Calculated properties

formula; symmetry; case; method; remark; magnetic moment [μB/atom]; lab value
Ni2FeTaO6; #146; -; DD-RSH-CAM; -; 0.50; -
TiRhCoGa; I-4m2; -; HISS; -; 0.00; -
PtCo2PdNi4; #47; +1% strain along [100], no Poisson relaxation; MS-PBEl; doubtful: the cells may be in different spin or electronic states, so their differences needn't come from the stated change; 0.96; -
MnRhCoGe; #216; -; r2SCAN+SOC; -; 1.26; saturation moment per atom = 1.225 μB (LiMgPdSn-type (Y-type) cubic Heusler, 5 K, vibrating sample magnetometry up to 50 kOe)
CoAg; P21/m; -; r2SCAN; -; 0.96; -
PdFe2Te4; #12; +−+− spin arrangement; r2SCAN; -; 0.00; -
L10 NiPt; -; -; LDA; -; 0.00; Ni0.5Pt0.5 (alloy, Fm-3m): saturation moment per atom = 0.22 μB (average moment per atom)
Ti5MoCu4; #123; in the unit cell of Ti5MoRu4; PBEsol; -; 0.25; -